First-principles data

At the r2SCAN level, monoclinic Na₂LaBiTeS₃ (Pm) (+0.5% [001] uniaxial strain) shows a computed minimum direct band gap of 2.371 eV.

At the PET-OMat-S (machine-learned potential) level, rhombohedral Co₄As₃PSeS₃ (R3) shows a G_VRH of 97.34 GPa, a polycrystalline Young's modulus (Hill) of 234.5 GPa, a C11 of 257.3 GPa, a C12 of 64.50 GPa, a C13 of 77.78 GPa and a C33 of 236.6 GPa.

At the PBEsol level, tetragonal CaLaRu₂Sn₂ (P4mm) shows a formation energy of -0.47 eV/atom.

According to CHGNet 0.3.0+D3(BJ) (machine-learned potential), rhombohedral Sc₃Al₂N₅ (R-3m) (under biaxial strain of +1% in the (0001) plane) has a softest optical mode frequency at q = 0 (negative if unstable) of 102.0 cm-1.

According to r2SCAN+SOC, hexagonal IrZnIn₂ (P6₃/mmc) has a computed VBM–CBM gap of 0.00 eV.

At the PET-OMat-S (machine-learned potential) level, tetragonal LiBeAs (P4/nmm) (under biaxial strain of +1.5% in the (100) plane) shows an energy relative to the unstrained structure of 2.959 meV atom⁻¹ and an average in-plane normal stress (+ tensile, − compressive) of 2.085 GPa.

At the HSE06 level, CdNiC2O6 (R-3) (-1% biaxial strain in the (0001) plane) shows an atomic volume of 10.2 Å^3/atom.

According to r2SCAN, rhombohedral In₃Al₂P₄Sb (R3m) has a length of lattice vector a of 4.153 Å, a cell length c of 50.94 Å, a mass per unit volume of 4.217 g/cm^3 and a mean nearest-neighbour distance of 2.505 Å.

At the LAK level, TiAgZnCd (P4mm) shows a formation energy of -0.02 eV/atom.

According to r2SCAN, tetragonal LaNiRuSi₂ (I-4m2) (lattice fixed to that of LaNiRuGe₂) has a softest optical mode frequency at q = 0 (negative if unstable) of 117.6 cm-1, a phonon-limited basal-plane resistivity at room temperature of 35.90 μΩ·cm, a c-axis electron-phonon resistivity at room temperature of 18.69 μΩ·cm, an electron-phonon interaction constant lambda of 0.361 and a mean free path of electrons at room temperature of 5.696 nm.

At the LDA level, trigonal PdO₂ (palladium(IV) oxide) (P-3m1) (remark: doubtful: it relaxed to a cell whose proportions differ from the given one's by over 8%) shows a softest optical mode frequency at q = 0 (negative if unstable) of 509.5 cm-1, a ⟨ε∞⟩ of 11.69 and a directionally averaged long-wavelength refractive index of 3.418.

At the PET-OMat-S+D3(BJ) (machine-learned potential) level, calcite-type magnesium carbonate (-1.5% [1-100] uniaxial strain) shows an atomic volume of 9.3 Å^3/atom. Experiment gives unstrained MgCO3 (R-3c) a volume of 9.31 Å³/atom (297 K, diffraction).